Calculated properties

The (110) surface plane of orthorhombic Al3PN2 in Cmc21 (slab thickness = 5.0 Å) was studied in DFT (LDA), where its ionization energy equals 6.05 eV.
The (010) surface plane of monoclinic Ag2ZnSnO4 in C2/m (slab thickness = 8.0 Å) was studied in DFT-PBE (remark: doubtful: the k-points may have missed a band edge, or a crossing of bands), where its ionization energy equals 5.28 eV.
Within DFT-PBEsol, the (010) surface plane of monoclinic InAlGa2P4 in Cm (slab thickness = 5.9 Å) is found to have an ionization energy of 5.67 eV.
Within DFT-r2SCAN, a nanosheet of WMoS4 is found to have an ionization energy of 6.00 eV.
The (10-10) surface plane of wurtzite boron monophosphide (slab thickness = 11.0 Å) was studied in AM05, where its ionization energy equals 4.90 eV.
The (11-20) surface plane of rhombohedral PbCdTe2 in R-3m (slab thickness = 6.6 Å) was studied in DFT-PBEsol, where its ionization energy equals 4.60 eV.
The (11-20) surface plane of trigonal ScCu2AlO4 in P-3m1 (slab thickness = 6.0 Å) was studied in AM05, where its ionization energy equals 4.31 eV.
The (11-20) surface plane of rhombohedral CuGaAsBr in R3m (slab thickness = 4.1 Å) was studied in PBE+D4, where its ionization energy equals 5.25 eV.
A sheet of WMoO6 in Pm (2 layers) was studied in rev-vdW-DF2 (remark: doubtful), where its ionization energy equals 7.87 eV.
When InP (F-43m) is measured, the ionisation energy is 5.7 eV (photoemission threshold). Within PBE+rVV10L, the (10-10) surface plane of wurtzite indium monophosphide in P63mc (slab thickness = 14.4 Å) is found to have an ionization energy of 5.14 eV.
Within DFT-PBE, a nanosheet of orthorhombic WMoSe4 in Pmmn (2-layer) is found to have an ionization energy of 4.99 eV.
In experiments on GeSe (orthorhombic (GeS-type, Pnma)), the ionisation energy is 5.47 eV (photoemission). Within RPBE, a sheet of α-GeSe in Pnma (4 layers) is found to have an ionization energy of 4.47 eV.
The (11-20) surface of Na2ClBr in R-3m (10.4 Å film) was studied in HSE03, where its ionization energy equals 6.76 eV.
The (010) surface plane of orthorhombic SnGeO4 in Cmmm (slab thickness = 9.8 Å) was studied in DFT-PBEsol, where its ionization energy equals 7.19 eV.
Measurements on SrTiO3 (cubic perovskite, Pm-3m) find an ionisation energy of 7.5 eV ((001) face, photoelectron spectroscopy). The (100) surface plane of tetragonal strontium titanium trioxide (slab thickness = 5.6 Å) was studied in DFT-PBE, where its ionization energy equals 5.45 eV.
The (010) surface plane of orthorhombic gold sesquioxide (Au2O3) in Fdd2 (slab thickness = 9.6 Å) was studied in DFT-PBEsol, where its ionization energy equals 6.54 eV.
The (11-20) surface plane of rhombohedral BaHfSbBi in R3m (slab thickness = 8.8 Å) was studied in DFT-PBE, where its ionization energy equals 3.49 eV.
Within rev-vdW-DF2, a sheet of GeH in P-3m1 (2 layers) is found to have an ionization energy of 5.06 eV.
The (100) surface plane of monoclinic CsRbGa2S4 in C2 (slab thickness = 10.6 Å) was studied in DFT-PBE, where its ionization energy equals 5.08 eV.
Within DFT-HSE06, a (11-20) surface slab of CsRbI2 (approximately 11 Å thick, {110} in cubic notation) is found to have an ionization energy of 5.93 eV.
Within revPBE, the (11-20) surface of Rb2PdC2 in P-3m1 (10.7 Å film) is found to have an ionization energy of 2.17 eV.
Experiment gives SiO2 (amorphous) an ionisation energy of 9.4 eV. Within DFT-PBEsol, the (100) surface plane of tetragonal silicon(IV) oxide (SiO2) in I41/amd (slab thickness = 7.0 Å) is found to have an ionization energy of 7.16 eV.
When HgSe (F-43m) is measured, the ionisation energy is 5.8 eV (photoelectric threshold). The (10-10) surface plane of wurtzite mercury(II) selenide in P63mc (slab thickness = 3.8 Å) was studied in DFT-PBEsol, where its ionization energy equals 5.29 eV.
The (010) surface plane of monoclinic In3PAsSb in Cm (slab thickness = 4.4 Å) was studied in WC, where its ionization energy equals 5.01 eV.
A nanosheet of Ge4H (F substituted for the outermost H atoms) was studied in DFT-HSE06, where its ionization energy equals 7.46 eV.
Within DFT-PBEsol, the (100) surface plane of t-hafnium(IV) oxide (slab thickness = 16.0 Å) is found to have an ionization energy of 5.55 eV.
The (11-20) surface of In2AsSb in P3m1 (8.9 Å film) was studied in DFT-PBEsol, where its ionization energy equals 4.92 eV.
Within DFT-PBEsol, the (11-20) surface of HgZnTe2 in R3m (8.9 Å film) is found to have an ionization energy of 5.10 eV.
The (100) surface plane of orthorhombic perovskite yttrium orthoscandate (slab thickness = 5.7 Å) was studied in DFT-PBE, where its ionization energy equals 5.65 eV.
Experiment gives In2O3 (Ia-3) an ionisation energy of 8.15 eV. The (0001) surface of corundum-type In2O3 in R-3c (12.1 Å film) was studied in revPBE, where its ionization energy equals 6.20 eV.
Within RPBE, a nanosheet of α-plumbous oxide in P4/nmm (layer count 1) is found to have an ionization energy of 4.24 eV.
Within SCAN, the (100) surface plane of tetragonal B2AlN3 in I-4m2 (slab thickness = 8.2 Å) is found to have an ionization energy of 5.67 eV.